Simulation summary

r2SCAN+rVV10 run on Na3CuSc2In2S8 (P2/m) finished: shear modulus = 38 GPa, Young's modulus (Y) = 94 GPa
HSE06 run on LiCa7La16Sn8O48 (P-1) finished: calculated energy gap = 0.00 eV
r2SCAN run on Ti5Re3OsPd (P4mm) finished: E_form = -0.59 eV/atom
r2SCAN run on Pt4ZnGa4Si3(101) slab (P-42m) finished: surface energy per unit area = 1.21 J m-2
r2SCAN run on θ-TaN (P-6m2) finished: volume = 10.8 Å^3/atom; vs measured: volume = 10.78 Å³/atom (diffraction)
r2SCAN+rVV10 run on CuAl3PN5 (P-421m), (112) surface (remark: may be polar) finished: surface energy per unit area = 2.87 J m-2
r2SCAN+rVV10 run on In7AlP8(100) slab (F-43m) finished: surface energy per unit area = 1.11 J m-2
an estimate of Ce³⁺'s light (r2SCAN+U ΔSCF and a learned potential's force constants, scaled to measurement) run on gamma-Ca2SiO4 (Pnma) finished: est. Ce(III) 5d-to-4f transition energy in emission = 2.18 eV